First-principles data

## dreyerite (BiVO4), Li dopant on a vanadium site, 12.5% Li-doped
hybrid DFT (HSE06) results
calculated maximum gap around the Fermi energy: 1.173 eV
calculated energy gap between occupied and unoccupied states: 0.977 eV
total magnetization of the cell: 2 μB
largest atomic spin magnetic moment: 0.384 μB

## AgAlSe2 (space group R-3m), neutral Se vacancy, 28-atom cell
DD-PBE0 results
calculated maximum gap around the Fermi energy: 1.022 eV
calculated energy gap between occupied and unoccupied states: 1.022 eV
lab value: undoped AgAlSe2 (I-42d): band gap 2.7 eV (powder, diffuse reflectance)

## GaAl5As4Sb2 (space group P3m1)
HISS results
calculated maximum gap around the Fermi energy: 0.877 eV
calculated energy gap between occupied and unoccupied states: 0.877 eV

## LiSb3O4Cl2 (space group Amm2), Bi substituting for Sb (site 1 of 3), 1 in 9
DFT-PBEsol results
calculated maximum gap around the Fermi energy: 2.014 eV
calculated energy gap between occupied and unoccupied states: 2.014 eV

## Mg2ZnSSe2 (space group Cmc21)
r2SCAN+rVV10 results
calculated maximum gap around the Fermi energy: 3.033 eV
calculated energy gap between occupied and unoccupied states: 3.033 eV

## hafnium tin telluride HfSnTe4 (space group Cmc21), neutral Xe at an interstitial site, 36-atom simulation cell
HSE06+D3(BJ) results
calculated maximum gap around the Fermi energy: 0.746 eV
calculated energy gap between occupied and unoccupied states: 0.746 eV

## CuAlSSe (space group I212121), Sn dopant on an Al site, 1-in-8 replacement
hybrid DFT (HSE06) results
remark: doubtful
calculated maximum gap around the Fermi energy: 1.008 eV

## SrGd2O4 (space group Fd-3m)
hybrid DFT (HSE06) results
calculated maximum gap around the Fermi energy: 4.863 eV
calculated energy gap between occupied and unoccupied states: 4.863 eV
largest atomic spin magnetic moment: 6.932 μB
lab value: SrGd2O4 (Pnma): ordered moment 6.8 μB (for Gd, 1.6 K, powder neutron diffraction)

## GeSi7 (space group P1), neutral Ge-on-Si antisite defect (site 5 of 14), 32-atom simulation cell
M11 results
calculated maximum gap around the Fermi energy: 5.390 eV
calculated energy gap between occupied and unoccupied states: 5.390 eV

## tetragonal SrTiO3, C dopant on an O site (4-fold site), 1-in-24 replacement
RS-DDH results
calculated maximum gap around the Fermi energy: 2.482 eV
calculated energy gap between occupied and unoccupied states: 2.482 eV
total magnetization of the cell: 2 μB
largest atomic spin magnetic moment: 1.069 μB
lab value: undoped SrTiO3 (perovskite, I4/mcm): band gap 3.26 eV (single crystal, 3 K, optical absorption)

## YScAs2O8 (space group I-4m2)
DD-RSH-CAM results
calculated maximum gap around the Fermi energy: 7.942 eV
calculated energy gap between occupied and unoccupied states: 7.942 eV

## indium gallium zinc oxide InGaZnO4 (space group R3m), Se dopant on a Ga site, 1-in-4 replacement
DFT-PBEsol results
remark: doubtful
calculated maximum gap around the Fermi energy: 0.555 eV
lab value: undoped InGaZnO4 (R-3m): band gap 3.27 eV (powder, optical gap)

## indium aluminum antimonide InAl3Sb4 (space group I-42m), As dopant on a Sb site, 25% As-doped
DFT (r2SCAN) results
calculated maximum gap around the Fermi energy: 1.181 eV
calculated energy gap between occupied and unoccupied states: 1.181 eV

## barium titanium tin oxide Ba2TiSnO6 (space group Fm-3m), N dopant on an O site, 1-in-24 replacement
HLE17 results
calculated maximum gap around the Fermi energy: 1.598 eV

## Al2NP (space group Pmn21), neutral O interstitial, 32-atom cell
r2SCAN+rVV10 results
calculated maximum gap around the Fermi energy: 0.628 eV
calculated energy gap between occupied and unoccupied states: 0.628 eV

## HfTiSnS6 (space group R3), Zr substituting for Hf, 1 in 4
HSE06+D3(BJ) results
calculated maximum gap around the Fermi energy: 0.978 eV
calculated energy gap between occupied and unoccupied states: 0.978 eV

## copper zinc tin sulfide Cu2ZnSnS4 (space group I-42m), Zr dopant on a Sn site, 1-in-4 replacement
DFT-PBEsol results
calculated maximum gap around the Fermi energy: 0.260 eV
calculated energy gap between occupied and unoccupied states: 0.260 eV

## magnesium lead tin sulfide MgPb3Sn2S6 (space group P3m1), P dopant on a S site (site 6 of 6), 1-in-18 replacement
hybrid DFT (HSE06) results
remark: doubtful: the cells may differ in a second way, such as a distortion that only some of them made, so their differences needn't come from the stated change
calculated maximum gap around the Fermi energy: 0.343 eV
calculated energy gap between occupied and unoccupied states: 0.000 eV

## Pb6SSe3Te2 (space group C2/m)
hybrid DFT (HSE06) results
calculated maximum gap around the Fermi energy: 0.921 eV
calculated energy gap between occupied and unoccupied states: 0.921 eV

## MgVSiO5 (space group Cc), neutral Si-on-vanadium antisite defect, 32-atom simulation cell
DFT-PBEsol results
calculated maximum gap around the Fermi energy: 1.779 eV
calculated energy gap between occupied and unoccupied states: 0.156 eV

## double perovskite Ba2ZnReO6, Pb dopant on a Ba site, 1-in-8 replacement
r2SCAN-L results
calculated maximum gap around the Fermi energy: 1.879 eV
calculated energy gap between occupied and unoccupied states: 0.000 eV

## KTcCl3 (space group Cc)
DFT-PBEsol results
calculated maximum gap around the Fermi energy: 1.733 eV
calculated energy gap between occupied and unoccupied states: 1.733 eV

## SnGeSe4 (space group P-42c), neutral missing Ge atom, 24-atom simulation cell
DSH results
calculated maximum gap around the Fermi energy: 2.140 eV
calculated energy gap between occupied and unoccupied states: 2.140 eV

## scandium indium gallium nitride ScIn2GaN4 (space group C2/m), Al dopant on a Ga site, 1-in-6 replacement
TASK results
calculated maximum gap around the Fermi energy: 1.972 eV
calculated energy gap between occupied and unoccupied states: 1.972 eV